1. CaS<sub>2</sub>O<sub>5</sub> (space group C2/c, No. 15), using the CaSe<sub>2</sub>O<sub>5</sub> cell parameters: HSE calculated bandgap 5.1 eV
2. MgCuAlTe3 (space group Cm): HSE calculated bandgap 1.8 eV
3. Mg4La4Zn3CdIn4 (space group P-43m): PET-OMat-S (machine-learned potential) volume 25 Å³/atom
4. Ag<sub>7</sub>Pb<sub>3</sub> (space group C2/m, No. 12): SevenNet-0 (machine-learned potential) E<sub>form</sub> 0.1 eV per atom
5. Ti<sub>3</sub>Ru<sub>4</sub>Ni<sub>2</sub>Al<sub>3</sub> (space group P-3m1, No. 164): r²SCAN (remark: doubtful: the average over energy may be far from the value at the Fermi level itself, and can even change the other way) mean density of states in a window of roughly ±0.4 eV centred on E<sub>F</sub> 0.338 states/eV per atom
6. Ca<sub>2</sub>FeO<sub>3</sub>Cl (space group P4/nmm, No. 129): r2SCAN+D3(BJ) length of lattice vector a 3.825 angstrom, cell length c 13.55 angstrom, ρ 3.676 g/cm³, mean NN distance 2.176 angstrom; vs experiment: a = 3.848, c = 13.65 Å (diffraction)
7. CsGa<sub>6</sub> (space group Pm-3m, No. 221): GGA-PBEsol volume 31 Å³/atom
8. CoGe2 (space group Cmce): MACE-MPA-0 (machine-learned potential) volume 15 Å³/atom
9. Ta<sub>3</sub>Cr<sub>2</sub>Mo<sub>4</sub> (space group P-3m1, No. 164), +2.25% axial strain in the [1-100] direction: r²SCAN mean density of states in a window of roughly ±0.2 eV centred on E<sub>F</sub> 0.565 states/eV per atom, strain energy E<sub>s</sub> 4.901 meV atom⁻¹, uniaxial normal stress (compression negative) 4.266 GPa
10. Sc<sub>3</sub>As<sub>2</sub>Te (space group P-3m1, No. 164): GGA-PBEsol elastic tensor component C<sub>33</sub> 135.7 GPa, elastic tensor component C<sub>44</sub> 68.24 GPa, Poisson's ratio (Voigt–Reuss–Hill average) 0.236, longitudinal acoustic velocity (polycrystalline average) 5.401 km/s, shear sound speed (polycrystalline) 3.176 km/s, Debye temperature from elastic wave velocities 377.6 K
11. LiN3 (space group R-3m): SCAN+rVV10 calculated bandgap 3.9 eV
12. Ag2InGaO4 (space group P312): GGA-PBEsol (remark: doubtful) directionally averaged hole effective mass (harmonic mean) 1.202 m_0